Simulation summary

NiAs-type MgS [P63/mmc] / r2SCAN+rVV10 (remark: doubtful: it includes the strain energy of another functional's geometry) / enthalpy of formation -1.71 eV per atom; vs expt.: MgS (Fm-3m): formation enthalpy -79.4 kcal/mol (298 K)
CoPt3Al12 [P4/mmm] / HSE06 / density of states within about 0.4 eV of the Fermi energy 0.301 states/eV per atom
rock-salt RbF, uniaxially strained by -1% along [001] / r²SCAN (remark: doubtful) / m$_h$* (harmonic average over directions) 2.662 m0
PtNi$_2$IrSc$_2$ [C2/c, #15] / GGA-PBEsol / incompressibility 190 GPa
Sn2SSe3 [Cm], Cm order with 46% unlike pairs / r2SCAN0 (remark: doubtful: it includes the strain energy of another functional's geometry) / configurational energy relative to the ordered Cm structure containing 50% unlike pairs 0.116 meV per atom
ZnHgCdTe$_3$ [P3m1, #156] / GGA-PBEsol (remark: doubtful: the gap is so narrow that the bands may be crossed or inverted) / computed minimum direct band gap 0.116 eV
B20 CoSi [P213], +2% uniaxial strain along [111] / OFR2 / strain-induced change in total energy 3.853 meV per atom / uniaxial stress (tension positive) 6.149 GPa
CaLa2HfO6 [P-6m2] / B3PW91 / computed band gap 2.17 eV
Mo6Al7 [R-3m] / optB88-vdW (remark: doubtful: it includes the strain energy of another functional's geometry) / enthalpy of formation -0.10 eV per atom
C$_8$H$_{20}$AsLiO$_4$ [C2/c, #15] / PBEsol+D3(BJ) / magnetic moment 0.06 Bohr magnetons per atom
anatase (TiO$_2$), uniaxially strained by -1.5% along [100] / GGA-PBEsol / average volume per atom 11.4 Å^3/atom; vs expt.: unstrained TiO2 (I41/amd): volume 11.17 Å³/atom (diffraction)
Nb$_6$PbS$_{16}$ [Amm2, #38] / HSE06 / average volume per atom 22.7 Å^3/atom
Zr3N4 [Pnma] / GGA-PBEsol / incompressibility 210 GPa; vs expt.: Zr3N4 (I-43d): bulk modulus 213 GPa (equation of state)
Mo$_4$FeSc [C2/m, #12] / r²SCAN / computed band gap 0.00 eV
ordered In$_{0.25}$Al$_{0.75}$Sb$_{0.625}$As$_{0.375}$ [P3m1, #156], under biaxial strain of -1.5% in the (0001) plane / PET-OMAD-S (machine-learned potential) / average volume per atom 27.4 Å^3/atom
alpha-CO / r2SCAN+D3(BJ) / incompressibility 4 GPa; vs expt.: CO (P63/mmc): bulk modulus 1.338 GPa (single crystal, 67.6 K, adiabatic)
In$_7$As$_3$Sb$_4$ [R3, #146] / SOGGA11 (remark: doubtful: the gap is so narrow that the bands may be crossed or inverted) / computed minimum direct band gap 0.054 eV
Cu$_2$AgO$_4$ [Imma, #74] / MACE-MPA-0 (machine-learned potential) / average volume per atom 13.1 Å^3/atom
Ir$_9$CrV$_2$ [P4/mmm, #123] / HSE12 / computed band gap 0.00 eV
AlIr$_2$Mn [P4/mmm, #123] / HSE06 / density of states within about 0.2 eV of the Fermi energy 0.418 states/eV per atom / spin polarization P close to the Fermi level 59.06 % / largest single-site spin moment (m$_{max}$) 4.090 Bohr magnetons
SiO$_2$ [Ama2, #40] / r²SCAN / m$_h$* (harmonic average over directions) 4.206 m0
Ga$_4$Au$_3$ZnMg$_2$Sr$_2$ [Cm, #8] / LDA (remark: doubtful) / density of states within about 0.4 eV of the Fermi energy 0.357 states/eV per atom
ordered Sr$_{0.25}$Ca$_{0.75}$Ni [P3m1, #156] / GGA-PBEsol / magnetic moment 0.01 Bohr magnetons per atom
SnMgF$_6$ [P312, #149] / r²SCAN (remark: doubtful) / m$_h$* (harmonic average over directions) 3.580 m0